| formula | space group | system | theory | cell volume per atom [Å³/atom] | experiment |
|---|---|---|---|---|---|
| AgCoSi2O6 | C2/c | - | PBE+U | 12 | - |
| GaBP2 | P-4m2 | - | r2SCAN | 16 | - |
| Nb2CN | C2/m | biaxial ε∥ = -3%, (001) plane | PET-OMat-S (machine-learned potential) | 11 | - |
| cadmium(II) sulfide (CdS) | P63mc | - | PBEsol | 25 | CdS (F-43m): volume = 24.81 Å³/atom (diffraction) |
| CsBMo2O8 | P-3m1 | - | PBEsol | 16 | - |
| Mg5HgSTe2Se3 | Cm | -2.4% biaxial strain in the (100) plane | PET-MAD-S 1.6 (machine-learned potential) | 28 | - |
| Li5PS4Cl2 | Amm2 | - | r2SCAN | 18 | - |
| Ba2PSbTe6 | Fm-3m | - | MACE-MPA-0 (machine-learned potential) | 36 | - |
| Sn2ZrSiGe4 | Pm | - | r2SCAN | 27 | - |
| Ru2Cu3 | R-3m | -1% biaxial strain in the (0001) plane | CHGNet 0.3.0 (machine-learned potential) | 13 | - |
| Tl2FeNiO4 | C2/c | - | PBE+U | 14 | - |
| hexagonal InGaO3 | P63/mmc | - | PBEsol | 12 | volume = 11.42 Å³/atom (diffraction) |
| GeSi2 | C2/m | biaxial ε∥ = -4.5%, (001) plane | PBEsol | 20 | - |
| CrMoN2 | P-3m1 | biaxial ε∥ = +2.4%, (0001) plane | PET-OMat-S (machine-learned potential) | 10 | - |
| Cs5NaSe3 | P-62m | - | PET-MAD-S 1.6 (machine-learned potential) | 45 | - |
| Mn2SSe | C2/m | uniaxial strain ε = -0.8% along [001] | PBEsol | 17 | - |